r2SCAN gives the (010) surface of Ag2ZnSiS4 (space group Pc) an ionization potential of 6.11 eV.
r2SCAN predicts that the (21-30) facet of hexagonal LaAu2Zn3 (space group P6/mmm, No. 191) has a specific surface energy of 1.10 J m⁻².
r2SCAN gives tetragonal HfTiSb (space group I4/mmm, No. 139) a theoretical energy band gap of 0.00 eV.
Boltzmann equation in r2SCAN+U predicts that triclinic Sr2Cu(SeO3)3 (space group P-1, No. 2) (remark: without scattering by spins) has a lattice thermal conductivity anisotropy κ_max/κ_min at 300 K (r2SCAN+U) of 1.38, a lattice thermal conductivity along the least conductive direction at 300 K (r2SCAN+U) of 1.15 W/m·K and a κl,avg (300 K, phonon BTE, r2SCAN+U) of 1.39 W/m·K.
r2SCAN gives Zr3ZnS (space group Cmcm) a mean atomic volume of 19.7 Å³/atom.
r2SCAN predicts that the (310) facet of tetragonal Cu8As (space group I4/mmm, No. 139) has a vacuum work function of 4.58 eV.
r2SCAN gives the (20-1) facet of monoclinic Fe8Ga2Sn (space group C2/m, No. 12) a specific surface energy of 1.49 J m⁻².
r2SCAN gives the (001) facet of tetragonal Sc4AsS4 (space group I4/m, No. 87) a vacuum work function of 3.79 eV.
r2SCAN predicts that cubic Fe3NiH (space group Pm-3m, No. 221) has an enthalpy of formation of 0.03 eV per atom.
r2SCAN+rVV10 predicts that Ge2SbTe4 (space group C2/m) has a theoretical energy band gap of 0.00 eV.
PBEsol+DMFT at 600 K with a fixed double counting, paramagnetic, with an assumed rate for phonons predicts that tetragonal Sr2MnRuO6 (space group I4/m, No. 87) (double counting: fixed, bands: pbesol, kelvin: 600) has a DMFT-calculated dc resistivity in the PM phase at 600 K of 430 micro-ohm cm and a paramagnetic DMFT Seebeck coefficient at 600 K of -19 μV K⁻¹.
r2SCAN predicts that the (01-11) facet of trigonal Cu3InTe4 (space group P3m1, No. 156) (remark: perhaps lowered by a distortion) has a specific surface energy of 0.20 J m⁻².
Meep, on r2SCAN with the gap of VASP's G0W0 from r2SCAN predicts that monoclinic MnBO3 (space group C2/c, No. 15) (gap: G0W0, wavelength: 193, period: 100, width: 30, height: 150) has a 193 nm extinction ratio as a wire-grid polarizer of 32.1 dB and a WGP transmittance at 193 nm of 30 %.
r2SCAN+U gives Sr2Cu(OH)6 (space group P21/c) a frequency of the lowest Γ-point optical mode of 93 cm⁻¹.
r2SCAN+U gives Li2NiO2F (space group C2/m) an enthalpy of formation of -2.06 eV per atom.
r2SCAN+rVV10 predicts that tetragonal Y5AuTe4 (space group I4/m, No. 87) has a phonon mean free path at 50% cumulative lattice thermal conductivity at 300 K (BTE, r2SCAN) of 27.7 nm and a four-phonon contribution to the total scattering rate of heat-carrying phonons at 300 K (BTE, r2SCAN) of 10.8 %.
r2SCANh predicts that cubic Bi12HfO20 (space group I23, No. 197) has an enthalpy of formation of -1.45 eV per atom.
rev-vdW-DF2 predicts that cubic CdF2 has a magnetic moment per atom of 0.00 μB/atom.
HSE06 predicts that tetragonal Ga4SnSb2Se (space group I-42m, No. 121) has a theoretical energy band gap of 0.67 eV.
Meep, on r2SCAN predicts that orthorhombic Cr3Rh7 (space group Amm2, No. 38) (gap: HSE06, wavelength: 365, period: 100, width: 30, height: 150) has a 365 nm extinction ratio as a wire-grid polarizer of 35.5 dB and a WGP transmittance at 365 nm of 72 %.
r2SCAN predicts that Zr10Pb3Sn3 (space group P-62m) has an enthalpy of formation of -0.50 eV per atom.
Experiment gives LaRhO3 (Pnma) a thermal conductivity of 1.5 W/(m K) (GdFeO3 type, polycrystal, 300 K). Boltzmann equation in the hybrid HSE06 predicts that orthorhombic LaRhO3 (temperature: 300) has a direction-averaged lattice thermal conductivity κ_lat at 300 K from the HSE06 phonon BTE of 6.26 W/m·K, a lattice thermal conductivity along the least conductive direction at 300 K (BTE, HSE06) of 5.80 W/m·K, a κL,max/κL,min at 300 K (HSE06, BTE) of 1.17, an average phonon broadening relative to mode frequency at 300 K from the BTE with the HSE06 hybrid functional of 2.19 % and a wave-like tunneling fraction of κL at 300 K from the Boltzmann transport equation with HSE06 of 6.25 %.
r2SCAN predicts that the (101) facet of tetragonal Zr6Sn2O (space group P4/mnc, No. 128) has a vacuum work function of 4.00 eV.
the Bethe-Salpeter equation (on r2SCAN's bands, from G0W0's gap) predicts that cubic Ba2InTaO6 (space group Fm-3m, No. 225) has a theoretical first bright exciton energy (based on the G0W0 gap) of 5.76 eV.
Boltzmann equation in r2SCAN, with O's mass set to 197 gives orthorhombic Au2O3 (space group Fdd2, No. 43) (temperature: 300, mass of: O, mass: 197.0) an average lattice thermal conductivity at 300 K (BTE, r2SCAN) with the atomic mass of one element changed of 9.05 W/m·K, a largest eigenvalue of κ_lat (r2SCAN, phonon BTE, T = 300 K, one element's mass altered) of 10.89 W/m·K, a κ_lat along the lowest-conductivity axis (T = 300 K, BTE, r²SCAN, mass of one atomic species changed) of 6.00 W/m·K, a ratio of maximum to minimum directional lattice thermal conductivity at 300 K from the Boltzmann transport equation with r2SCAN and an altered atomic mass for one element of 1.82, a mean phonon thermal conductivity of the isotopically pure crystal at 300 K from the Boltzmann transport equation in r2SCAN, with the mass of one element altered of 9.07 W/m·K and a mean relative phonon linewidth at 300 K (BTE, r2SCAN, one element's mass changed) of 0.58 %.
isotropic Eliashberg theory in r2SCAN gives Sc4SiS2 (space group Cmc21) a superconducting critical temperature Tc (isotropic Migdal–Eliashberg, r2SCAN, with any spin–orbit coupling correction) of 0.2 K.
Experimentally, Bi2MgO6 (P42/mnm) has a band gap of 1.66 eV (trirutile, powder, UV-Vis diffuse reflectance) and an optical gap of 1.61 eV (diffuse reflectance). HSE06 gives tetragonal Bi2MgO6 (space group P42/mnm, No. 136) a theoretical minimum direct energy gap of 1.21 eV, a theoretical band gap in the presence of spin-orbit coupling of 1.26 eV, a crystal density of 7.91 g/cc and an energy relative to competing phases of 54 meV atom⁻¹.
r2SCAN+U gives orthorhombic Mn2VO5 (space group Pnma, No. 62) a modulus of elasticity in shear of 48 GPa and a Young's modulus of elasticity of 126 GPa.
harmonic phonons in HSE06 (with PBEsol+U's Born charges) predicts that mcbirneyite (Cu3V2O8) has a mean phonon wavenumber at the HSE06 level of 392 cm⁻¹, an E_ZPE from HSE06 phonons of 72.9 meV atom⁻¹, a lowest phonon frequency at cell-doubling wavevectors (HSE06, negative if imaginary) of 30 cm⁻¹, an upper limit of the phonon spectrum calculated with HSE06 of 1011 cm⁻¹, a HSE06 mean force constant of O of 263 N/m and an average O phonon frequency (HSE06) of 457 cm⁻¹.
r2SCAN gives monoclinic AgCuZrTe3 (space group C2/m, No. 12) an e-ph coupling parameter for 0.1 doped holes per atom using the r²SCAN functional of 0.30, an ω_log (r2SCAN, 0.1 holes/atom) of 8.7 meV, an anisotropic Tc at a doping of 0.1 holes per atom (r2SCAN) of 0.0 K and a superconducting critical temperature Tc at a hole concentration of 0.1 per atom in r2SCAN of 0.0 K.
r2SCAN predicts that tetragonal Rh4ZnSi2 (space group P4/mmm, No. 123) has a mean atomic volume of 13.5 Å³/atom.
r2SCAN predicts that LuAuO2 (space group R-3m) has a theoretical energy band gap of 2.72 eV.